We ran PET-MAD-S 1.6 (machine-learned potential) on the (001) CdSe₂O₅ surface (#15) (10.4 Å slab) and found that its specific surface energy is 0.3 J/m2.
Experiment gives Pb0.5Sr0.5TiO3 (alloy) a refractive index of 2.27 (film, at 532 nm). When SrPbTi2O6 (Fm-3m) is calculated with DFT-PBE, the ε_∞ (isotropic average) is 7.436, the long-wavelength index of refraction (isotropic average) is 2.727 and the Δn (n_e − n_o) is 0.000.
We ran AM05 on a sheet of diantimony tritelluride and found that its EA is 4.3 eV.
We ran MACE-MPA-0 (machine-learned potential) on Ga5P2As2Sb (R3m) and found that its lowest ω_opt(Γ) (< 0 if imaginary) is 39.14 cm^-1.
In experiments on CdO (Fm-3m), the mean surface energy is 0.5 J/m² (rough surface enthalpy from heat of dissolution of powder, heat of solution calorimetry). When the (001) rock-salt cadmium monoxide surface (4.8 Å slab) is calculated with DFT-PBEsol (remark: doubtful: it includes the strain energy of another functional's geometry), the specific surface energy is 0.7 J/m2.
We ran DFT-PBE on the (010) TiVO₄ surface (#65) (13.2 Å slab) and found that its density of states within about 0.2 eV of the Fermi energy is 0.371 states/eV per atom, its spin polarisation near the Fermi level is 99.99 % and its largest atomic spin magnetic moment is 1.073 μ_B.
We ran DFT-PBEsol on the (11-20) ordered Sn₀.₅Ge₀.₂₅Si₀.₂₅ surface (#156) (8.4 Å slab, dangling bonds saturated with H) and found that its γ (relative to bulk and molecular H₂) is 0.149 J/m2.
When the (11-20) surface of Hg4ZnSe5 (R3m) (8.7 Å film) is calculated with DFT-PBE, the specific surface energy is 0.1 J/m2.
We ran PET-MAD-S 1.6 (machine-learned potential) on ordered K₁.₅Rb₀.₅FCl (#6) (remark: doubtful: the cell and its end members may not have kept one structure) and found that its mixing energy relative to Rb₂FCl and K₂FCl in the Pma2 structure is -10.06 meV atom⁻¹.
When the (100) zirconium(IV) silicate surface (#119) (5.6 Å slab) is calculated with DFT-PBE, the EA is 2.9 eV.
We ran DFT-r2SCAN on the (11-20) SnSi₅ surface (#156) (6.0 Å slab, dangling bonds saturated with H) and found that its centre-to-centre vertical distance between the film's highest and lowest atoms other than hydrogen is 4.269 Å and its minimum interatomic distance excluding H atoms is 2.343 Å.
When a (001) film of SrLaI₄ (with a thickness of about 9 Å) is calculated with DFT-PBE, the lattice parameter a is 10.36 Å, the cell parameter along the b axis is 15.05 Å, the mean distance to the closest neighbouring atom is 3.267 Å and the geometric thickness (center to center of the outermost atoms) is 8.366 Å.
We ran DFT (LDA) on a neutral Al vacancy in wurtzite AlN (P63mc) (36-atom cell, N-rich) and found that its formation enthalpy is 6.7 eV.
When a neutral missing S atom (V_S) (next to 3 Cd and 3 Sn) in Cd₂SnS₃ (#164) (24-site supercell) is calculated with DFT-r2SCAN, the mean radial displacement of the defect's first coordination shell (positive outward) is -0.050 Å and the largest displacement magnitude among host-lattice atoms is 0.303 Å.
We ran MEAM (force field) on the (110) elemental rhodium surface (#225) (6.7 Å slab) and found that its specific surface energy is 2.9 J/m2.
We ran DFT-PBE on AlAg (#123) and found that its density of states within about 0.4 eV of the Fermi energy is 0.368 states/eV per atom and its enthalpy of mixing ΔH_mix with respect to pure Fm-3m aluminum and Fm-3m silver is -8.429 meV atom⁻¹.
When the (11-20) distrontium nitride surface (#166) (7.6 Å slab) is calculated with r²SCAN+D3(BJ), the specific surface energy is 0.7 J/m2.
When Mn substituting for Ni in Ni (Fm-3m) (1 in 27) is calculated with DFT-PBE, the density of states within about 0.4 eV of the Fermi energy is 1.444 states/eV per atom, the spin polarisation near the Fermi level is -61.67 %, the total spin magnetic moment of the cell is 20.21 μ_B and the largest atomic spin magnetic moment is 3.096 μ_B.
We ran DFT-PBEsol on substitutional Ge on the P site (Ge_P) (next to 4 In) in ordered In₀.₈Al₀.₂P (#82) (1 in every 15 substituted) and found that its energy of substitution is 1.6 eV.
When Ba₄F₄BrClI₂ (#107) is calculated with DFT-PBEsol, the crystal density is 5.221 g/cm³, the mean distance to the closest neighbouring atom is 2.884 Å, the lattice parameter a is 6.297 Å, the unit-cell edge length c is 15.95 Å, the mean separation ⟨d⟩ between bromine and its 8 closest neighbors is 3.395 Å and the mean separation ⟨d⟩ between chlorine and its 8 closest neighbors is 3.273 Å.
When a neutral missing P atom (V_P) (site 1 of 2) in Al₃PAs₂ (#156) (36-site supercell) is calculated with DFT (LDA), the mean radial displacement of the defect's first coordination shell (positive outward) is -0.189 Å and the largest displacement magnitude among host-lattice atoms is 0.394 Å.
We ran DFT-PBE on substitutional Ti on the Zr site (Ti_Zr) (next to 6 Hf and 6 Zr) in Hf₂Zr₃Pb (#187) (8.33% Ti doping) and found that its density of states within about 0.4 eV of the Fermi energy is 0.918 states/eV per atom.
We ran DFT (LDA) on a neutral S-on-Se antisite in ZrSSe (C2/m) (36-atom cell, from the pure elements) (remark: doubtful: it includes the strain energy of another functional's geometry) and found that its formation enthalpy is -0.5 eV.
In the lab, bulk BaTeO3 (P21/m) shows a smallest direct gap of 3.8 eV (powder, diffuse reflectance). When the (001) barium tellurite surface (#11) (13.5 Å slab) is calculated with SCAN, the computed E_g (direct) is 3.127 eV.
When a sheet of HfSnSe₄ (#12) (thickness 1 layer) is calculated with DFT (LDA), the work function is 6.0 eV.
When the (110) B2 AlPd surface (4.3 Å slab) is calculated with DFT-PBE (remark: doubtful: it includes the strain energy of another functional's geometry), the specific surface energy is 1.2 J/m2.
We ran r²SCAN+D3(BJ) on substitutional As on the Se site (As_Se) (site 4 of 4) in NbWMo₂Se₈ (#187) (1 in every 24 substituted) and found that its energy of substitution is 1.6 eV.
We ran DFT-PBEsol on a neutral N interstitial (Nᵢ) in willemite-II trisilicon tetranitride (N-rich environment, 28 atoms per supercell) (remark: doubtful: it includes the strain energy of another functional's geometry) and found that its formation enthalpy is 4.3 eV.
We ran DFT-PBEsol on the (100) surface of Ti2GeSi3 (C2) (4.2 Å film) and found that its specific surface energy is 1.7 J/m2.
We ran MACE-MPA-0 (machine-learned potential) on a neutral Cs interstitial (Csᵢ) in vacancy-ordered double perovskite caesium hexachloromolybdate(IV) (#225) (pure-element reservoirs, 36-atom supercell) and found that its formation enthalpy is -2.1 eV.
When the (11-20) Ga₂AlP₃ surface (#156) (7.7 Å slab) is calculated with PET-OMat-S (machine-learned potential), the specific surface energy is 0.8 J/m2.
Experimentally, Ga2O3 (C2/m) has a volume of 10.44 Å³/atom (273 K, diffraction). When beta-gallium sesquioxide (#12) is calculated with DFT-PBEsol, the mean atomic volume is 11 Å³/atom.